compound & space group & method & ΔE$_f$ [eV/atom] & experiment \\
\hline
Na$_2$FeScO$_4$ & P2/m, #10 & r²SCAN & -2.4 & - \\
WReB7 & P-3m1 & r²SCAN & -0.3 & - \\
SrAg$_5$ & P6/mmm, #191 & GGA-PBE & -0.2 & - \\
pre-perovskite PbTiO3 & I4/m & GGA-PBE & -2.3 & PbTiO3 (P4mm): formation enthalpy = -1191 kJ/mol (single crystal, 298 K, Knudsen effusion mass spectrometry with DSC heat capacities) \\